| compound | symmetry | case | observed | functional | remark | result |
|---|---|---|---|---|---|---|
| ordered Mg0.25Cd0.25Zn0.5O | Pm | - | - | PBE | - | bulk modulus 114 GPa |
| wurtzite AlN (10-10) | - | t_film = 8.1 Å | bulk AlN (2H, P63mc): band gap 6.2 eV (direct) | PBE | - | calculated Eg 2.61 eV |
| InAlGaN3 | Cm | - | - | PBEsol | doubtful: it includes the strain energy of another functional's geometry | mixing enthalpy with respect to Cm InGa2N3 and Cm InAl2N3 -2.300 meV per atom |
| Ti2N2ClBr | R3m | sheet, 1 layer | - | PBE+D3(BJ) | - | formation energy from the elements -1.52 eV atom⁻¹ |
| ordered WS1.5Se0.5 | Pm | 2D sheet, layer count 1 | - | HSE06@PBE | - | calculated Eg 2.36 eV |
| MgTiO3 | - | slab cut parallel to the (0001) plane, ≈9 Å thick, Ti → Sn substitution at the outermost Ti sites | - | HSE06 | - | calculated Eg^dir 3.591 eV |
| GeSi7 | P21/m | Sb substituting for Si (site 4 of 7), 1 in 28 | - | PBEsol | - | substitutional energy 0.87 eV |
| LiNO3 | R-3c | neutral point defect N_i, cell size N_atoms = 30 | - | r2SCAN | - | maximum change in position of a host atom 1.087 Å |
| In4AsP3 | P-43m | N substituting for As, 1 in 4 | - | r2SCAN | - | length of lattice vector a 5.880 Å; average distance from the dopant site to its 4 nearest neighbors 2.236 Å; per-atom volume change ΔV/V0 -3.653 % |
| ordered Sn0.25Ge0.75 | P63mc | neutral point defect V_Ge (next to 3 Ge and 1 Sn), supercell of 32 atoms, under germanium-rich conditions | - | PBE | - | defect formation enthalpy ΔHf 1.83 eV |
| Rh2Al5 | P63/mmc | Ir substituting for Rh (9-fold site), 1 in 8 | - | PBEsol | - | DOS near EF (about ±0.4 eV) 0.177 states/eV per atom |
| FeB-type LaSi (001) | Pnma | t_film = 8.9 Å | - | PBE+D3 | - | DOS near EF (about ±0.2 eV) 0.896 states/eV per atom |
| Bi3SbSeTe5 | Cm | - | - | PBEsol | without LO-TO splitting | highest optical phonon frequency at Γ 154 cm^-1 |
| Ba3Hf2SnO9 | P-3m1 | - | - | HSE06@PBE | - | calculated largest Eg near the Fermi energy 5.934 eV; calculated gap between the highest occupied and lowest unoccupied levels 5.934 eV |
| TaWO4 (010) | Cmmm | t_film = 10.7 Å | - | PBE | - | WF 4.61 eV |
| ScCoSn | Fmmm | - | - | LDA | - | net magnetization 0.00 μB per atom |
| In3P2Sb (010) | Imm2 | t_film = 13.1 Å | - | PBE | - | VBM depth below vacuum 4.60 eV |
| InGaB2Sb4 | Cm | - | - | PBE | - | D_calc 5.745 g/cm^3; mean nearest-neighbor separation 2.432 Å; length of lattice vector a 15.02 Å; cell parameter along the b axis 4.077 Å; cell parameter along the c axis 7.261 Å; lattice angle β of the conventional cell 115.7 deg |
| Sb | - | slab cut parallel to the (0001) plane, ≈15 Å thick, Sb → Bi substitution at the outermost Sb sites | - | HSEsol | doubtful: the step to a band edge, which was taken from another method's bands, may not hold here | WF 4.02 eV |
| pyrite-type ZnS2 (001) | - | t_film = 9.0 Å | bulk ZnS2 (Pa-3): band gap 2.7 eV | HSE06@PBE | - | calculated Eg 2.39 eV |
| pyrite-type PdSe2 | - | point defect I_Se, 1 of 16 replaced | - | LDA | doubtful: it includes the strain energy of another functional's geometry | substitutional energy 0.27 eV |
| GaAlO3 | R3c | (11-20) surface, 4.9 Å film | - | PBE | - | electron affinity 4.81 eV |
| ordered In0.25Ga0.5Al0.25Sb | Pm | - | - | PBE | - | volume per atom 31.7 Å^3/atom |
| hexagonal WSi2 | P6222 | (11-20) surface, 7.6 Å film | WSi2 (I4/mmm): work function 4.7 eV (approximate mid-value of reported values) | HSEsol | - | WF 4.75 eV |
| TiS2 | P-3m1 | neutral point defect O_i, cell size N_atoms = 27 | - | PBE+D3(BJ) | - | maximum change in position of a host atom 0.781 Å |
| Cu2HgSnS4 | I-42m | neutral Sn vacancy, 32-atom cell | - | PBE+D3(BJ) | doubtful: the moment doesn't fit the electron count, so bands are partly filled on this k-mesh | M_tot per cell 0.882 μ_B; largest atomic spin magnetic moment 0.066 μ_B |
| Cd2PCl | R3m | (11-20) surface, 6.5 Å film | - | PBEsol | - | VBM depth below vacuum 5.49 eV |
| alpha-PbO2-type GeO2 | Pbcn | (100) surface, 6.5 Å film | bulk GeO2 (rutile, P42/mnm): band gap 4.68 eV (10 K, optical absorption) | HSE06@PBE | - | calculated Eg 3.74 eV |
| ordered W0.5Mo0.5Te2 | Cm | 2D sheet, 2-layer slab | - | revPBE | doubtful | electron affinity 3.58 eV |
| BaSrCoNiO5 | Pmmm | - | - | PBE | - | volume per atom 13.1 Å^3/atom |
| AlTaO4 (110) | C2/m | t_film = 7.2 Å | - | PBE | - | surface energy per unit area 0.74 J/m² |
| IrPtSi2 | P21/m | (010) surface, 7.1 Å film | - | PBE | - | DOS near EF (about ±0.2 eV) 0.453 states/eV per atom |